Benchmark for ScOs2 (P63/mmc)

Debye temperature
- calculated, DFT (PBEsol): 288.6 K
- calculated, DFT (r2SCAN): 285 K
- calculated, PET-OMAD-S (machine-learned potential): 284.4 K
- experiment: 319 K (hexagonal Laves C14, MgZn2-type, calorimetric, low-temperature heat capacity)

Lattice constant a
- calculated, rVV10: 5.261 Å
- calculated, hybrid DFT (HSE06): 5.142 Å
- calculated, r2SCAN+D4: 5.175 Å
- calculated, SCAN: 5.153 Å
- calculated, optB86b-vdW: 5.192 Å
- calculated, DFT (LDA): 5.133 Å
- calculated, AM05: 5.158 Å
- calculated, revTPSS: 5.168 Å
- calculated, DFT (PBEsol): 5.164 Å
- calculated, DFT (PBE): 5.213 Å
- calculated, BLYP: 5.279 Å
- calculated, PBE0: 5.157 Å
- calculated, DFT (r2SCAN): 5.17 Å
- calculated, rev-vdW-DF2: 5.195 Å
- experiment: 5.179 Å (C14)
- experiment: 5.179 Å (hexagonal Laves C14, MgZn2-type, 300 K, powder XRD)
- experiment: 5.188 Å (MgZn2 type (C14))

Lattice constant c
- calculated, SCAN: 8.43 Å
- calculated, optB86b-vdW: 8.484 Å
- calculated, DFT (PBEsol): 8.454 Å
- calculated, DFT (PBE): 8.531 Å
- calculated, vdW-DF-cx: 8.458 Å
- calculated, PBE0: 8.551 Å
- calculated, PBE+D3: 8.471 Å
- calculated, DFT (LDA): 8.393 Å
- calculated, HSEsol: 8.534 Å
- calculated, hybrid DFT (HSE06): 8.506 Å
- calculated, BLYP: 8.645 Å
- calculated, DFT (r2SCAN): 8.57 Å
- calculated, RPBE: 8.584 Å
- calculated, MS2: 8.462 Å
- experiment: 8.484 Å (hexagonal Laves C14, MgZn2-type, 300 K, powder XRD)
- experiment: 8.484 Å (C14)
- experiment: 8.505 Å (MgZn2 type (C14))

Band gap
- calculated, DFT (r2SCAN): 0.00 eV
- calculated, DFT (PBEsol): 0.00 eV
- calculated, DFT (PBE): 0.00 eV
- calculated, WC: 0.00 eV
- calculated, DFT (LDA): 0.00 eV
- experiment: 0 eV (a metal, no gap)